DFT results

- BeMnSeS (Pmm2): BLYP (remark: not the ground state) volume 20.3 Å³ per atom
- hexagonal silica (SiO$_2$) (P6$_2$22): WC volume 13.8 Å³ per atom [measured: volume 13.23 Å³/atom (diffraction)]
- YTaO4 (P-4m2), at 6 GPa: PET-OMAD-S (machine-learned potential) volume 10.8 Å³ per atom [measured: YTaO4 (P2/c) at ambient pressure: volume 12.22 Å³/atom (diffraction)]
- NbTiO4 (Cmmm): DFT-PBE volume 11.3 Å³ per atom
- trigonal Mo$_2$SSe$_3$ (P$\bar{3}$m1), ordering with P$\bar{3}$m1 symmetry, 20% of pairs unlike: GFN1-xTB (tight binding) (remark: doubtful: it relaxed to a cell whose proportions differ from the given one's by over 8%) volume 19.6 Å³ per atom
- Ba3TaTi2O9 (P4/mmm): SevenNet-0 (machine-learned potential) volume 13.6 Å³ per atom
- tetragonal Cs$_3$Rb$_2$Br$_2$I$_3$ (I4/mmm): PET-OMAD-S (machine-learned potential) volume 49.3 Å³ per atom
- BaPbZr2O6 (Amm2), -2% biaxial strain in the (100) plane: PET-OMAD-S+D3(BJ) (machine-learned potential) volume 13.8 Å³ per atom
- orthorhombic HfSnO$_4$ (Cmmm), +2.4% (001) biaxial strain: DFT-PBEsol volume 12.7 Å³ per atom
- Zr2MoRh3 (R-3m), +3% biaxial strain in the (0001) plane: PET-OMat-S (machine-learned potential) volume 17.6 Å³ per atom
- monoclinic Co$_3$Ni$_3$Sn$_4$TeS$_3$ (Cm), uniaxial [010] strain of -2.4%: DFT-PBE volume 16.7 Å³ per atom
- ZrHfH4 (C2/m): MACE-MPA-0 (machine-learned potential) (remark: doubtful: it relaxed to a cell whose proportions differ from the given one's by over 8%) volume 9.0 Å³ per atom
- rhombohedral Sn$_2$SeTe (R$\bar{3}$m): MACE-MPA-0 (machine-learned potential) volume 30.1 Å³ per atom
- Al2InGaSe6 (R3), at 6 GPa: PBE+D3(BJ) volume 20.8 Å³ per atom
- cubic V$_2$WTi (Fm$\bar{3}$m): DFT-PBEsol volume 14.3 Å³ per atom
- tetragonal CsLiPb$_2$Cl$_6$ (P4/mmm): DFT (LDA) volume 33.7 Å³ per atom